Simulation summary

At the DFT (r2SCAN) level, rhombohedral TlRbGe2Cl6 (R3) (remark: doubtful: it relaxed to a cell whose proportions differ from the given one's by over 8%; without LO-TO splitting) shows a highest zone-center phonon frequency of 311 cm⁻¹.
According to WC, cubic In2Ni (Fm-3m) (remark: without LO-TO splitting) has a highest zone-center phonon frequency of 176 cm⁻¹.
According to DFT (r2SCAN), orthorhombic ZrSc2N3 (Immm) ([010] axis strained by -1.5%, remaining dimensions unchanged) (remark: without LO-TO splitting) has a highest zone-center phonon frequency of 557 cm⁻¹.
According to DFT (r2SCAN), orthorhombic Hg5S2Se2Te (Imm2) (remark: without LO-TO splitting) has a highest zone-center phonon frequency of 234 cm⁻¹.
At the DFT (PBEsol) level, orthorhombic Pb2GeSn (Pmm2) (external pressure of 3 GPa) (remark: without LO-TO splitting) shows a highest zone-center phonon frequency of 214 cm⁻¹.
At the DFT-LDA level, tetragonal Ag2MgSiS4 (I-42m) (external pressure of 1 GPa) (remark: without LO-TO splitting) shows a highest zone-center phonon frequency of 509 cm⁻¹.
According to DFT (PBEsol), AgAuO2 (Cmcm) (remark: doubtful: it relaxed to a cell whose proportions differ from the given one's by over 8%; without LO-TO splitting) has a highest zone-center phonon frequency of 532 cm⁻¹.
At the MACE-MPA-0 (machine-learned potential) level, Ta2Nb3CN4 (P3m1) (remark: without LO-TO splitting) shows a highest zone-center phonon frequency of 532 cm⁻¹.
At the SevenNet-l3i5 (machine-learned potential) level, rhombohedral Cr2NbC2 (R-3m) (uniaxial [1-100] strain of -0.75%) (remark: without LO-TO splitting) shows a highest zone-center phonon frequency of 687 cm⁻¹.
At the r²SCAN+D3(BJ) level, Se (C2/m) (at 4 GPa) (remark: without LO-TO splitting) shows a highest zone-center phonon frequency of 384 cm⁻¹. As measured, Se (chain-structured selenium, P3121) at ambient pressure has a highest zone-centre phonon of 236 cm⁻¹ (powder, Raman spectroscopy).
According to hybrid DFT (HSE06), orthorhombic strontium orthostannate (Cmce) (biaxially strained by -1% in the (100) plane) (remark: without LO-TO splitting) has a highest zone-center phonon frequency of 777 cm⁻¹.
According to DFT (r2SCAN), orthorhombic Pt4CoFeTa2 (Cmmm) (lattice parameters set to Ta2FeCoNi4 values) (remark: without LO-TO splitting) has a highest zone-center phonon frequency of 339 cm⁻¹.
According to hybrid DFT (HSE06), tetragonal CuPd2Fe (P4/mmm) (uniaxial [001] strain of +0.75%) (remark: doubtful: the cells may be in different spin or electronic states, so their differences needn't come from the stated change; without LO-TO splitting) has a highest zone-center phonon frequency of 231 cm⁻¹.
According to MACE-MPA-0+D3(BJ) (machine-learned potential), monoclinic ScBrI2 (C2/m) (external pressure of 6 GPa) (remark: without LO-TO splitting) has a highest zone-center phonon frequency of 293 cm⁻¹.
At the HSE03 level, tetragonal CuPdMnGe2 (I-4m2) (remark: without LO-TO splitting) shows a highest zone-center phonon frequency of 304 cm⁻¹.
According to MACE-MPA-0 (machine-learned potential), tetragonal GaCuNaBO4 (I-4) (lattice parameters set to CuAgGaBO4 values) (remark: without LO-TO splitting) has a highest zone-center phonon frequency of 808 cm⁻¹.
At the DFT (PBEsol) level, triclinic HfAu2Cs2Se3S (P1) (remark: without LO-TO splitting) shows a highest zone-center phonon frequency of 342 cm⁻¹.
At the SOGGA level, tetragonal In2CuSbSe2 (I-4m2) (lattice parameters set to CuIn2AsSe2 values) (remark: without LO-TO splitting) shows a highest zone-center phonon frequency of 228 cm⁻¹.
At the rev-vdW-DF2 level, tetragonal Hg2GeTe4 (I-4) (remark: without LO-TO splitting) shows a highest zone-center phonon frequency of 211 cm⁻¹.
According to DFT (r2SCAN), monoclinic AuTlI2 (C2/m) (uniaxial [001] strain of -1%) (remark: without LO-TO splitting) has a highest zone-center phonon frequency of 198 cm⁻¹.
At the hybrid DFT (HSE06) level, tetragonal NiTaTi2 (P4/mmm) (lattice parameters set to Ti2MoNi values) (remark: without LO-TO splitting) shows a highest zone-center phonon frequency of 303 cm⁻¹.
According to DFT (PBEsol), orthorhombic Ga2Co3Ge2 (Immm) (remark: without LO-TO splitting) has a highest zone-center phonon frequency of 293 cm⁻¹.
According to DFT (r2SCAN), tetragonal WNb4 (I4/m) (under biaxial strain of +1.5% in the (001) plane, other dimensions fixed) (remark: without LO-TO splitting) has a highest zone-center phonon frequency of 208 cm⁻¹.
According to DFT (r2SCAN), trigonal Zn4Hg4S7Se (P3m1) (remark: without LO-TO splitting) has a highest zone-center phonon frequency of 334 cm⁻¹.
According to PET-MAD-S 1.6 (machine-learned potential), trigonal Ga3PtSc2 (P3m1) (remark: without LO-TO splitting) has a highest zone-center phonon frequency of 245 cm⁻¹.
At the HISS level, ScAgGa (P-6m2) (remark: without LO-TO splitting) shows a highest zone-center phonon frequency of 217 cm⁻¹.
According to DFT (r2SCAN), GeSi7 (R3m) (remark: without LO-TO splitting) has a highest zone-center phonon frequency of 510 cm⁻¹.
At the hybrid DFT (HSE06) level, tetragonal Ge3SnSeTe3 (P4/mmm) (remark: without LO-TO splitting) shows a highest zone-center phonon frequency of 143 cm⁻¹.
At the DFT (r2SCAN) level, Heusler SnCo2Hf (Fm-3m) (remark: without LO-TO splitting) shows a highest zone-center phonon frequency of 202 cm⁻¹.
At the DFT (r2SCAN) level, tetragonal Mg4CsAs3 (P4/mmm) (remark: without LO-TO splitting) shows a highest zone-center phonon frequency of 315 cm⁻¹.
According to DFT (r2SCAN), rhombohedral Zn2Cd3S4Se (R3m) ([11-20] axis strained by -1.5%, remaining dimensions unchanged) (remark: without LO-TO splitting) has a highest zone-center phonon frequency of 339 cm⁻¹.
At the vdW-DF3-opt1 level, trigonal MgSrO2 (P3_121) (remark: without LO-TO splitting) shows a highest zone-center phonon frequency of 650 cm⁻¹.